DFT results

tetragonal Ga$_{2}$Al$_{3}$As$_{5}$ (space group I$\bar{4}$m2, No. 119) / PET-MAD-S 1.6+D3(BJ) (machine-learned potential) / volume 23 Å³ per atom
Ti (space group Cmcm) / LAK / density of states within about 0.4 eV of the Fermi energy 0.954 states/eV per atom
Y$_{3}$Sc$_{2}$InN$_{6}$, (010) film, ~7 Å thick ({110} of the parent tetragonal lattice), outermost Y replaced by La / AM05 / theoretical direct band gap 0.321 eV
AuCd (space group P-6m2), (11-20) surface, 10.6 Å film / PBE (remark: doubtful: it includes the strain energy of another functional's geometry) / specific surface energy 0.5 J/m2
monoclinic PdIrCo$_{3}$ (space group P2/m, No. 10) / PBE / net magnetization 1.2 μB/atom
monoclinic WAs$_{2}$ (tungsten diarsenide) (space group C2/m, No. 12), (100)-oriented surface, thickness t = 12.0 Å / r2SCAN / E$_{vac}$ − E$_{F}$ 4.8 eV
orthorhombic Co$_{2}$Ni$_{3}$ (space group Immm, No. 71), (001)-oriented surface, thickness t = 12.2 Å / PET-OMat-S (machine-learned potential) / specific surface energy 2.6 J/m2
tetragonal TaNb$_{3}$C$_{2}$N$_{2}$ (space group I4/mmm, No. 139) / PBEsol / density of states within about 0.4 eV of the Fermi energy 0.404 states/eV per atom / mixing energy relative to Nb$_{2}$CN and Ta$_{2}$CN in the P4/mmm structure 1.177 meV/atom
tetragonal Pd$_{5}$PtGa$_{2}$ (space group I4/mmm, No. 139) / PBE (remark: doubtful: the cell and its end members may not have kept one structure) / mixing energy relative to Pt$_{3}$Ga and Pd$_{3}$Ga in the Pm$\bar{3}$m structure -2.798 meV/atom
hexagonal BP (boron phosphide) (space group P6$_{3}$/mmc, No. 194), sheet, 2-layer stack / LDA / electron affinity 5.1 eV
rhombohedral MgZnTe$_{2}$ (space group R3m, No. 160) / PBEsol / theoretical VBM–CBM gap 1.3 eV
orthorhombic ThNi (space group Pnma, No. 62), (100)-oriented surface, thickness t = 20.8 Å / PBEsol / theoretical VBM–CBM gap 0.0 eV
tetragonal Sr$_{2}$ZrTiO$_{6}$ (space group I4/m, No. 87), Bi$_{\mathrm{Zr}}$, on 1 of 4 sublattice sites / PBE (remark: doubtful) / total magnetization of the cell 0.111 μB / largest single-site spin moment (m$_{max}$) 0.038 μB
trigonal Bi$_{2}$Se (space group P$\bar{3}$m1, No. 164) / PBE (remark: doubtful) / density of states within about 0.4 eV of the Fermi energy 0.418 states/eV per atom
tetragonal Pb$_{2}$TeSe (space group P4/mmm, No. 123) / WC (remark: doubtful: it includes the strain energy of another functional's geometry) / mixing energy relative to PbTe and PbSe in the Fm$\bar{3}$m structure 36.10 meV/atom
rhombohedral K$_{2}$ClBr (space group R$\bar{3}$m, No. 166), (10$\bar{1}$0)-oriented surface, thickness t = 5.1 Å / LDA / average nearest-neighbor distance 3.036 Å / vertical distance between the film's topmost and bottommost nuclei 3.531 Å / minimum interatomic distance 2.980 Å
HfTeO5 (space group Pnma) / LDA / electron effective mass m* 0.56 mₑ
karrooite (magnesium dititanate), (001)-oriented surface, thickness t = 14.8 Å / PBE / ionization potential 6.1 eV
hexagonal NbSSe (space group P6$_{3}$mc, No. 186), sheet, 1L / PBE (remark: doubtful) / E$_{vac}$ − E$_{F}$ 5.6 eV
wurtzite indium antimonide, (10$\bar{1}$0)-oriented surface, thickness t = 15.9 Å / WC / electron affinity 4.0 eV; vs experiment: InSb (F-43m): electron affinity 4.59 eV
AlCu, (100) film, ≈9 Å thick, Al → Ni substitution at the outermost Al sites / r2SCAN / density of states within about 0.2 eV of the Fermi energy 0.485 states/eV per atom
tetragonal Ba$_{3}$Hf$_{2}$SnO$_{9}$ (space group P4/mmm, No. 123), Rb$_{\mathrm{Ba}}$ (site 2 of 2), on 1 of 6 sublattice sites / PBEsol (remark: doubtful) / total magnetization of the cell 0.099 μB / largest single-site spin moment (m$_{max}$) 0.012 μB
rhombohedral GaAlNAs (space group R3m, No. 160), (11$\bar{2}$0)-oriented surface, thickness t = 7.1 Å / r2SCAN+D3(BJ) (remark: doubtful: it includes the strain energy of another functional's geometry) / specific surface energy 0.5 J/m2
orthorhombic HfNbB$_{4}$ (space group Immm, No. 71) / PBEsol / density of states within about 0.4 eV of the Fermi energy 0.240 states/eV per atom / unscreened plasma energy averaged over polarisation directions 6.639 eV / directionally averaged resistivity–mean free path product 9.578 10⁻¹⁶ Ω m² / mixing energy relative to HfB$_{2}$ and NbB$_{2}$ in the P6/mmm structure -1.872 meV/atom
stannite copper cadmium tin selenide / B3LYP / theoretical energy separation between the highest filled and lowest empty states 0.829 eV
HfTa3WC5 (space group Cm) / rev-vdW-DF2 / density of states within about 0.4 eV of the Fermi energy 0.326 states/eV per atom
trigonal In$_{3}$GaSe$_{3}$S (space group P3m1, No. 156), As$_{\mathrm{S}}$, on 1 of 4 sublattice sites / PBE+D3(BJ) (remark: doubtful: the moment doesn't fit the electron count, so bands are partly filled on this k-mesh) / total magnetization of the cell 0.556 μB / largest single-site spin moment (m$_{max}$) 0.060 μB
SnGe2SSe2 (space group P3m1), (11-20) surface, 5.9 Å film / HSE03 / theoretical direct band gap 0.912 eV
monoclinic Fe$_{2}$GeSi (space group P2$_{1}$, No. 4), (100)-oriented surface, thickness t = 4.6 Å / MACE-MPA-0 (machine-learned potential) / specific surface energy 1.5 J/m2
galena (lead sulfide) (space group Fm$\bar{3}$m, No. 225), neutral Pb$_{\mathrm{S}}$, 54-atom supercell / LDA (remark: doubtful: the moment doesn't fit the electron count, so bands are partly filled on this k-mesh) / theoretical energy separation between the highest filled and lowest empty states 0.000 eV
orthorhombic RhCu$_{3}$ (space group Cmmm, No. 65) / PBEsol / volume 12 Å³ per atom
CoCu2 (space group P-3m1) / PBEsol / net magnetization 0.5 μB/atom